{"formula": "InGa2NAs2", "sg": "Cm", "xc": "r2SCAN", "enthalpy of formation [eV per atom]": -0.2}
{"formula": "In3Sn", "sg": "I4/mmm", "xc": "PET-OMat-S (machine-learned potential)", "elastic constant C44 [GPa]": 9.64, "polycrystalline Poisson's ratio ν (Hill average)": 0.440}
{"formula": "MgHfPd2", "sg": "Cmmm", "xc": "r2SCAN+rVV10", "density of electronic states g(E) within roughly 0.4 eV on either side of the Fermi level [states/eV per atom]": 0.536}
{"formula": "Cu3As", "sg": "Pm-3m", "xc": "PBEsol", "atomic volume [Å^3/atom]": 23, "experiment": "Cu3As (P-3c1): volume 13.48 Å³/atom (diffraction)"}
{"formula": "α-Sn", "sg": "Fd-3m", "xc": "PBEsol", "directionally averaged lattice thermal conductivity κL at room temperature [W/(m·K)]": 18.95, "orientation-averaged phonon thermal conductivity at room temperature for isotopically pure material [W/(m·K)]": 19.90, "experiment": "Sn (tetragonal, I41/amd): thermal conductivity 0.64 W/(cm K) (298 K)"}
{"formula": "WMn2Pt", "sg": "P4/mmm", "case": "uniaxial strain ε = +0.8% along [110]", "xc": "PBEsol", "atomic volume [Å^3/atom]": 13}
{"formula": "Nb3Rh", "sg": "Pm-3n", "xc": "mBEEF", "density of electronic states g(E) within roughly 0.2 eV on either side of the Fermi level [states/eV per atom]": 0.679}
{"formula": "MgAg2SiS4", "sg": "I-42m", "xc": "LDA", "VRH shear modulus G [GPa]": 18.88, "Hill Young's modulus EH [GPa]": 52.26, "elastic constant C11 [GPa]": 92.16, "elastic constant C12 [GPa]": 68.32, "elastic constant C13 [GPa]": 66.34}
{"formula": "Ca4TeSeF4", "sg": "Cmmm", "xc": "PET-OMAD-S (machine-learned potential)", "remark": "without LO-TO splitting", "highest phonon wavenumber at q = 0 (without LO–TO splitting) [cm^-1]": 360}
{"formula": "ZnCd2Ge3As6", "sg": "C2", "xc": "vdW-DF-cx", "remark": "doubtful: it includes the strain energy of another functional's geometry", "enthalpy of formation [eV per atom]": 0.0}
{"formula": "Na2LiSb", "sg": "P63/mmc", "xc": "vdW-DF-cx", "elastic constant C33 [GPa]": 48.01, "elastic constant C44 [GPa]": 13.08, "polycrystalline Poisson's ratio ν (Hill average)": 0.187, "longitudinal sound velocity vl (polycrystalline) [km s⁻¹]": 4.033, "transverse acoustic velocity vT in polycrystalline form [km s⁻¹]": 2.503, "Debye temperature from elastic wave velocities [K]": 276.3}
{"formula": "HfCoGe", "sg": "P4/nmm", "xc": "PBEsol", "elastic constant C33 [GPa]": 337.2, "elastic constant C44 [GPa]": 83.14, "polycrystalline Poisson's ratio ν (Hill average)": 0.273, "longitudinal sound velocity vl (polycrystalline) [km s⁻¹]": 5.099, "transverse acoustic velocity vT in polycrystalline form [km s⁻¹]": 2.850, "Debye temperature from elastic wave velocities [K]": 383.4}
{"formula": "TaSn", "sg": "P6/mmm", "xc": "r2SCAN", "crystal density [g/cm^3]": 10.80, "nearest-neighbor distance averaged over all atoms [Å]": 2.896, "lattice parameter a [Å]": 5.769, "c lattice constant [Å]": 4.795, "mean distance between the tantalum site and the 10 closest atoms [Å]": 2.899}
{"formula": "Li2InAlSeS3", "sg": "P1", "xc": "TASK", "calculated band gap [eV]": 4.1}
{"formula": "wurtz-stannite Ag2CdSiS4", "case": "(010) biaxial strain, ε = +1.6%", "xc": "HSE06", "lowest zone-centre optic mode frequency (negative when imaginary) [cm^-1]": 36.72}
{"formula": "ScGa2AlN4", "sg": "Pmm2", "case": "uniaxial strain ∥ [100]: +3%, transverse dimensions constant", "xc": "PBEsol", "strain energy per atom [meV atom⁻¹]": 10.01, "uniaxial tensile stress (negative in compression) [GPa]": 8.945}